Calculated properties

Compound  Space group  Case  measured  Method  Remark  Result
sphalerite-type cadmium(II) telluride  -  -  highest zone-centre phonon 141 cm⁻¹ (Raman scattering)  GGA-PBEsol  without LO-TO splitting  top zone-centre optical mode 143 cm^-1
H-lanthanum orthoborate  -  uniaxial [001] strain of +1%  -  PBE+D3  -  calculated lowest direct bandgap 4.359 eV
C11b tungsten silicide  -  uniaxial [100] strain of -2%  -  rev-vdW-DF2  -  lowest zone-center optical phonon frequency (negative if imaginary) 259.3 cm^-1
Cd2Zn3S5  R3m  -  -  rSCAN  doubtful: it includes the strain energy of another functional's geometry  formation energy from the elements -0.87 eV/atom
Co3NiC2  Pm, #6  -1.2% biaxial strain parallel to (001)  -  RPBE  -  electronic density of states near the Fermi level (within about 0.2 eV) 0.692 states/eV per atom; E_strained − E_unstrained 2.647 meV/atom; avg. in-plane stress (+ = tension) -3.688 GPa
Ba2SnTiO6  P4/mmm  +1.5% biaxial strain in the (110) plane  -  GGA-PBEsol  -  average volume per atom 13.7 Å³/atom
GeBi2Sb2Te7  P3m1  +1% biaxial strain in the (0001) plane  -  rev-vdW-DF2  -  average volume per atom 32.8 Å³/atom
RuRhGa2  Fm-3m, #225  using the RuCoGa2 cell parameters  -  PET-OMAD-S (machine-learned potential)  -  bulk modulus B_0 285 GPa
Co9Cu  Amm2  -  -  EAM (force field)  -  average volume per atom 11.2 Å³/atom
Co2PtCu4  R3m, #160  -3.6% biaxial strain parallel to (0001)  -  EAM (force field)  -  E_strained − E_unstrained 32.34 meV/atom; avg. in-plane stress (+ = tension) -13.22 GPa
Mo4FeCoB4  P4/m, #83  +2% biaxial strain parallel to (110)  -  LDA  -  electronic density of states near the Fermi level (within about 0.2 eV) 0.618 states/eV per atom; DOS spin polarization near E_F -12.05 %; maximum site-projected spin moment 2.080 μB
zinc-blende niobium(III) nitride  -  -  -  TPSS  doubtful: it includes the strain energy of another functional's geometry  ΔE relative to the WZ phase 58.18 meV/atom
In5BN6  Cm, #8  -  -  GGA-PBE  -  average volume per atom 14.3 Å³/atom
cubic barium zirconium oxide  Pm-3m, #221  optimized from Pm-3m input geometry  volume 14.73 Å³/atom (diffraction)  GGA-PBEsol  -  average volume per atom 14.7 Å³/atom
MgCd2CoO4  Cm  -3% uniaxial strain along [001]  -  GGA-PBEsol  -  calculated E_g 0.00 eV
La2ScNbO7  Ama2, #40  -  -  LDA  -  calculated lowest direct bandgap 3.423 eV